Computed values

rock-salt EuSe (Fm-3m) | r2SCAN+rVV10 | lattice constant a 6.078 Å [experiment: a = 6.196 Å (powder XRD)]
body-centered cubic elemental sodium | RPBE | V/N 39 A^3/atom [experiment: volume = 37.71 Å³/atom (5 K, diffraction)]
brownmillerite-type Sr2Co2O5 (Ima2, orthorhombic) | r2SCAN0 | V/N 13 A^3/atom [experiment: volume = 13.36 Å³/atom (diffraction)]
Mg3Al2Si3O12 (Ia-3d) | revPBE | effective isotropic shear modulus μ 77.9 GPa | E_iso 199 GPa | isotropic Poisson's ratio 0.275 | C11 253 GPa | C12 94.6 GPa | C13 94.6 GPa [experiment: shear modulus = 90 GPa (garnet, 298 K), Poisson's ratio = 0.274 (295 K, Voigt-Reuss-Hill average of measured elastic constants), C11 = 295 GPa (pyrope, garnet, single crystal, 298 K), C12 = 111 GPa (pyrope, single crystal, 298 K, adiabatic)]
defect chalcopyrite HgIn2Te4 | r2SCAN | formation enthalpy -0.4 eV/atom
BaH2 (Pnma) | PBE | formation enthalpy -0.5 eV/atom [experiment: formation enthalpy = -178.7 kJ/mol (single crystal, 298 K)]
wulfenite (lead molybdenum oxide) (I41/a, tetragonal) | PBE0 | calculated Eg 4.7 eV
spinel MnCr2S4 (Fd-3m) | LDA | spin magnetic moment μS on the manganese atom 3.35 μ_B | spin magnetic moment μS on the chromium atom 2.25 μ_B [experiment: ordered moment = 4.7 μB (powder, for Mn, 4.2 K, neutron diffraction), ordered moment = 3 μB (powder, for Cr, 4.2 K, neutron diffraction)]
Ag2Nb(S2)(P2S6) (Pnma, orthorhombic) | PBEsol | V/N 21 A^3/atom [experiment: volume = 20.92 Å³/atom (diffraction)]
cubic Laves phase YFe2 | vdW-DF3-opt2 | lattice constant a 7.177 Å [experiment: a = 7.355 Å (MgCu2 type)]
dilithium hexafluorozirconate (P-31m, trigonal) | MS2 | calculated smallest direct gap 7.27 eV
Gd4GaSbS9 (Aea2, orthorhombic), using the r²SCAN-relaxed structure | HLE17 | calculated smallest direct gap 0.73 eV [experiment: band gap = 2.41 eV (orthorhombic)]
spinel CoCr2O4 (Fd-3m) | PBE+D3 (remark: D3 may have made this false) | formation enthalpy -1.7 eV/atom [experiment: formation enthalpy = -342.1 kcal/mol (298 K)]
PbO-type ferrous telluride | PBE+D3 | formation enthalpy -0.1 eV/atom
pyrochlore neodymium zirconium oxide | HSEsol | V/N 14 A^3/atom [experiment: volume = 13.86 Å³/atom (diffraction)]
Ni2ZrAl (Fm-3m, cubic) | r2SCAN-L | spin magnetic moment μS on the nickel atom 0.00 μ_B
KYbW2O8 (C2/c) | vdW-DF2 | formation enthalpy -2.8 eV/atom
Ti2InC (P63/mmc, hexagonal) | PBEsol | bulk modulus B0 140 GPa [experiment: bulk modulus = 148 GPa (211 MAX phase, hexagonal, powder, 300 K, high-pressure synchrotron XRD in DAC)]
chromium heminitride (P-31m, trigonal) | optB88-vdW | V/N 10 A^3/atom [experiment: volume = 9.97 Å³/atom (diffraction)]
Tl2Hg3S4 (C2/c, monoclinic) | HSE06 | calculated Eg 2.5 eV [experiment: optical gap = 2.05 eV (at an unstated temperature)]
gamma'-MoC (P63/mmc) | vdW-DF3-opt2 | effective isotropic shear modulus μ 141 GPa | E_iso 373 GPa | isotropic Poisson's ratio 0.320 | C11 522 GPa | C12 166 GPa | C13 319 GPa [experiment: MoC (hexagonal): Poisson's ratio = 0.204]
beta-tripotassium hexafluoroaluminate | rev-vdW-DF2 | formation enthalpy -3.3 eV/atom [experiment: K3AlF6 (I41/a): formation enthalpy = -795 kcal/mol (298 K)]
Cs2MgGe3Se8 (P212121, orthorhombic) | PBE | calculated Eg 1.6 eV [experiment: band gap = 2.04 eV (orthorhombic)]
scheelite-type strontium molybdate(VI) | revPBE+D3 | calculated Eg 3.7 eV